When L12 Pt3Tm is calculated with RPBE (remark: 4f moments left out), the magnetic moment per atom is 0.00 Bohr magnetons per atom. We ran revPBE+D3 on erbium disilicide (space group P6/mmm) and found that its lattice parameter a is 4.027 Å and its unit-cell edge length c is 3.772 Å. As measured, it has a = 3.78 Å (hexagonal). We ran vdW-DF3-opt2 on cubic boron arsenide (space group F-43m) and found that its calculated VBM–CBM gap is 1.21 eV. Measurements on it find a band gap of 1.82 eV (zincblende). We ran DFT (r2SCAN) on tetragonal yttrium orthophosphate and found that its E_f is -3.30 eV per atom. We ran vdW-DF-cx on magnesite (magnesium carbonate) and found that its modulus of elasticity in shear (isotropic) is 66.6 GPa, its tensile modulus (isotropic) is 166 GPa, its Poisson's ratio of a randomly oriented polycrystal is 0.244, its elastic stiffness coefficient c11 is 249 GPa, its elastic stiffness coefficient c12 is 69.7 GPa and its elastic stiffness coefficient c13 is 55.3 GPa. Experiment gives it a shear modulus of 67.93 GPa (calcite type, 298 K, Hill average of single-crystal stiffnesses, ultrasonic pulse), a Young's modulus of 169.7 GPa (magnesite), a Poisson's ratio of 0.251 (calcite type, 298 K, Hill average of single-crystal stiffnesses, ultrasonic pulse), a C11 of 259 GPa (magnesite, 298 K), a C12 of 82.9 GPa (Brillouin spectroscopy) and a C13 of 58.8 GPa (magnesite). When chromous chloride (space group Pnnm) is calculated with SCAN, the E_f is -1.39 eV per atom. When it is measured, the formation enthalpy is -94.56 kcal/mol (298 K). We ran B3LYP on zinc-blende boron phosphide (space group F-43m) and found that its atomic volume is 11.9 Å^3/atom. Experiment gives BP (F-43m) a volume of 11.77 Å³/atom (diffraction). When Cd2SrSb2 (space group P-3m1) is calculated with r²SCAN0, the E_f is -0.74 eV per atom. We ran DFT (r2SCAN) on chalcopyrite silver aluminum disulfide and found that its E_f is -0.91 eV per atom. When PtZr (space group Cmcm) is calculated with optB88-vdW, the lattice parameter a is 3.463 Å, the cell parameter along the b axis is 10.409 Å and the unit-cell edge length c is 4.292 Å. We ran AM05 on L12 Rh3Zr and found that its elastic stiffness coefficient c33 is 356 GPa, its elastic stiffness coefficient c44 is 164 GPa and its elastic stiffness coefficient c66 is 164 GPa. We ran MS2 on selenium tetrachloride (space group C2/c) and found that its lattice parameter a is 17.291 Å, its cell parameter along the b axis is 10.120 Å, its unit-cell edge length c is 15.684 Å and its β angle is 116.49 degrees. We ran r²SCAN+rVV10 on cubic europium difluoride and found that its K0 is 81 GPa. Experimentally, it has a bulk modulus of 64.4 GPa (fluorite, single crystal, 300 K, adiabatic, from single-crystal constants, ultrasonic pulse). We ran AM05 on Sn4As3 (space group R-3m) and found that its atomic volume is 24.6 Å^3/atom. In the lab, it shows a volume of 24.76 Å³/atom (diffraction). We ran HSE06+D3 on chalcopyrite cadmium germanium arsenide and found that its atomic volume is 24.2 Å^3/atom. When AlB2-type niobium diboride is calculated with MACE-MPA-0 (a learned potential that was trained on PBE), at its own relaxed structure and not DFT's, the E_f is -0.74 eV per atom. Experimentally, NbB2 (P6/mmm) has a formation enthalpy of -59 kcal/mol (298 K).